crystal; symmetry; system; lab value; theory; remark; highest optical phonon frequency at Γ [1/cm]
Al₂Cu; I4/mmm, tetragonal; at 9 GPa; -; SevenNet-l3i5 (machine-learned potential); without LO-TO splitting; 362
ordered MgS₀.₅Se₀.₅; P3m1, trigonal; at 2 GPa; -; DFT-PBE; without LO-TO splitting; 341
HfMo₃N₄; P2/m, monoclinic; -; -; DFT-PBE; without LO-TO splitting; 596
N₅Sc₃Y₂; R3̄m, rhombohedral; -; -; PET-OMat-S (machine-learned potential); without LO-TO splitting; 600
Au₂GeP₂; Cmcm, orthorhombic; -; -; DFT (r2SCAN); without LO-TO splitting; 564
cubic LaAlO3; Pm-3m; +1% biaxial strain in the (001) plane; -; DFT-PBE; without LO-TO splitting; 667
As₂GaIn₄P₃; I4̄m2, tetragonal; -; -; SevenNet-0 (machine-learned potential); without LO-TO splitting; 305
In3SbP2; Cc; -; In3SbP2 (alloy, F-43m): highest zone-centre phonon = 295 cm⁻¹ (film, room-temperature Raman scattering); MACE-MPA-0+D3(BJ) (machine-learned potential); without LO-TO splitting; 325
Al₂AsGaN₄; Pm, monoclinic; -; -; MACE-MPA-0 (machine-learned potential); without LO-TO splitting; 701
half-Heusler ScAuSn; F-43m; +3% uniaxial strain along [001], other dimensions held; -; DFT-PBE; without LO-TO splitting; 186
CaCu5-type Ni₅Th; -; -; -; DFT-PBEsol; without LO-TO splitting; 321
AgMo; Cmmm, orthorhombic; -1% biaxial strain in the (100) plane; -; DFT-PBE; without LO-TO splitting; 200
H₄Pt; I4₁md, tetragonal; +2% biaxial strain in the (001) plane; -; DFT-PBEsol; without LO-TO splitting; 2284
MnZn3; Pm-3m; -; -; DFT-PBEsol; "not the ground state; without LO-TO splitting"; 246
Au₂NiPd₃Sn₂; Pmm2, orthorhombic; -; -; SevenNet-0 (machine-learned potential); without LO-TO splitting; 162
4H-Ge; P6₃/mmc, hexagonal; -; Ge (diamond, Fd-3m): highest zone-centre phonon = 300.7 cm⁻¹ (single crystal, 298 K, Raman scattering); GFN1-xTB (tight binding); without LO-TO splitting; 228
CHf₂N; R3̄m, rhombohedral; -; -; SevenNet-l3i5 (machine-learned potential); without LO-TO splitting; 606
Al₂AsInSb₂; Imm2, orthorhombic; -; -; PET-OMat-S (machine-learned potential); without LO-TO splitting; 330
LuNbO₈Si₂; I4̄m2, tetragonal; -; -; DFT-PBEsol; without LO-TO splitting; 1052
ordered Mg₀.₅Zn₀.₅O; P4̄m2, tetragonal; -; -; DFT (LDA); without LO-TO splitting; 560
Fe₂GaP; P2₁, monoclinic; -; -; MACE-MPA-0 (machine-learned potential); without LO-TO splitting; 328
N₂SiZn; P3m1, trigonal; +1.5% biaxial strain in the (0001) plane, other dimensions held; -; PET-OMat-S (machine-learned potential); without LO-TO splitting; 962
CdSb₂Sn; R3m, rhombohedral; -; -; DFT-PBE; without LO-TO splitting; 173
ordered WS₁.₅Se₀.₅; P3m1, trigonal; -; -; PBE+D3(BJ); without LO-TO splitting; 430